tetragonal ZrTi2AgIn2 [I4/mmm] was studied in PBEsol, where its average DOS within approximately ±0.4 eV of the Fermi level equals 0.927 states/eV per atom, its Hill shear modulus equals 50.41 GPa, its polycrystalline Young's modulus (Hill) equals 131.5 GPa, its elastic modulus C11 equals 159.3 GPa, its elastic modulus C12 equals 80.82 GPa and its elastic modulus C13 equals 93.68 GPa. Within HISS, rhombohedral Ge5SSe2Te2 [R3m] (remark: doubtful: it relaxed to a cell whose proportions differ from the given one's by over 8%) is found to have an electron effective mass m* of 0.22 m₀. monoclinic HgSbP [Cm] was studied in rVV10, where its cell volume per atom equals 29.1 Å3/atom. γ′-tetranickel nitride was studied in CHGNet 0.3.0 (machine-learned potential), where its frequency of the lowest Γ-point optical mode (negative values denote imaginary frequencies) equals -140.8 cm-1. Within HSE06, tetragonal LaCoNiP2 [I-4m2] (remark: without LO-TO splitting) is found to have a highest phonon wavenumber at q = 0 (without LO–TO splitting) of 314 cm-1. Within r2SCANh+SOC, K2NiF4-type barium orthostannate (-1% strain applied along the [110] axis) is found to have a calculated band-gap energy of 4.31 eV. Ag2HgSiSeTe3 [Cm] was studied in HSE06, where its ΔEf equals -0.24 eV per atom. rhombohedral RbBrF2 [R-3m] (biaxially strained by -2.25% in the (0001) plane) was studied in HISS, where its calculated smallest valence-to-conduction band gap at the same k-point equals 5.476 eV. Within r2SCAN, hexagonal CdCu [P-6m2] is found to have a ΔEf of 0.14 eV per atom. trigonal Cd3Zn3S4Se2 [P3m1] was studied in SCAN (remark: doubtful: it includes the strain energy of another functional's geometry), where its ΔEf equals -0.79 eV per atom. rhombohedral NaSbTe2 [R3m] was studied in HSE03, where its calculated band-gap energy equals 0.76 eV. When NaSbTe2 (alloy, Fm-3m) is measured, the band gap is 0.47 eV. monoclinic Ba2Bi2O2Se3 [C2/m] was studied in LDA, where its ΔEf equals -1.72 eV per atom. hexagonal MnAu5 [P-62m] was studied in r2SCAN, where its frequency of the lowest Γ-point optical mode (negative values denote imaginary frequencies) equals 49.79 cm-1. Bi3AsSe3Te3 [R3m] was studied in r2SCAN+D3(BJ), where its cell volume per atom equals 30.1 Å3/atom. Within PBEsol, cubic MgLa3O [Pm-3m] is found to have a lattice parameter along the a axis of 5.044 Å, a calculated density of 5.913 g/cm3 and an average distance from each atom to its closest neighbor of 2.731 Å. hexagonal chromium dinitride (CrN2) [P-6m2] was studied in WC (remark: without LO-TO splitting), where its highest phonon wavenumber at q = 0 (without LO–TO splitting) equals 1157 cm-1. Within PET-MAD-S 1.6 (machine-learned potential), orthorhombic cesium peroxide (CsO) [Cmce] (+1.5% strain applied along the [010] axis) is found to have a cell volume per atom of 26.4 Å3/atom. In the lab, unstrained CsO (Immm) shows a volume of 26.11 Å³/atom (diffraction). Within HSE06, hexagonal lithium peroxide [P6_3/mmc] is found to have a calculated band-gap energy of 4.26 eV. Experimentally, it has an optical gap of 3.0 eV (powder, 295 K, UV/Vis diffuse reflectance). Within PBEsol, tetragonal W3Ge4 [I4/mmm] is found to have a calculated density of 13.35 g/cm3, an average distance from each atom to its closest neighbor of 2.639 Å, a lattice parameter along the a axis of 3.264 Å, a c lattice constant of 19.66 Å and an average distance from the Ge site to its first coordination shell of 2.808 Å. TbRu2B2 [I4/mmm] was studied in HSE06, where its frequency of the lowest Γ-point optical mode (negative values denote imaginary frequencies) equals 91.18 cm-1. Within r2SCAN, monoclinic Hg2MoWO8 [C2] is found to have an electron effective mass m* of 0.81 m₀. tetragonal K2LiScI2Br4 [I4/m] was studied in r2SCAN, where its lattice parameter along the a axis equals 7.352 Å, its c lattice constant equals 11.90 Å, its calculated density equals 3.632 g/cm3, its average distance from each atom to its closest neighbor equals 2.886 Å, its shortest bond length from Li to its first coordination sphere equals 2.736 Å and its first-shell Li bond distance (max.) equals 3.025 Å. CdGaPSe [R3m] was studied in PBEsol, where its elastic-constant Debye temperature TD equals 279.3 K. Within PET-MAD-S 1.6+D3(BJ) (machine-learned potential), tetragonal Mg2PbSiSb4 [I-4] (biaxially strained by +0.8% in the (001) plane) is found to have a cell volume per atom of 32.8 Å3/atom. Within PET-OMAD-S (machine-learned potential), α-boron [R-3m] (-1.5% strain applied along the [11-20] axis) is found to have a cell volume per atom of 7.1 Å3/atom. When unstrained B (R-3m) is measured, the volume is 7.32 Å³/atom (diffraction). rhombohedral GaAlO3 [R3m] (at 2 GPa) was studied in rev-vdW-DF2, where its cell volume per atom equals 9.9 Å3/atom. tetragonal Zr4CdGa [I422] (+1% strain applied along the [110] axis) was studied in HSE06, where its frequency of the lowest Γ-point optical mode (negative values denote imaginary frequencies) equals 98.68 cm-1. Mg4Cu4As3P [I4mm] was studied in PBEsol, where its longitudinal sound velocity vl (polycrystalline) equals 5.111 km/s, its transverse wave speed cT in a polycrystalline solid equals 2.668 km/s and its elastic-constant Debye temperature TD equals 353.6 K. monoclinic In3GaTe10 [Cm] was studied in SCAN (remark: doubtful: it includes the strain energy of another functional's geometry), where its excess enthalpy over a mechanical mixture of Cc In2Te5 and Cc Ga2Te5 equals 1.938 meV/atom. Within PBEsol, tetragonal LaLuCu2O2Se2 [P4mm] (biaxially strained by +2% in the (100) plane) is found to have a frequency of the lowest Γ-point optical mode (negative values denote imaginary frequencies) of 43.71 cm-1. MgScZr2 [Pmm2] was studied in optB88-vdW (remark: doubtful: it includes the strain energy of another functional's geometry), where its ΔEf equals 0.02 eV per atom. trigonal Cd3ZnS2Te2 [P3m1] (at 6 GPa) was studied in PBEsol, where its cell volume per atom equals 25.3 Å3/atom.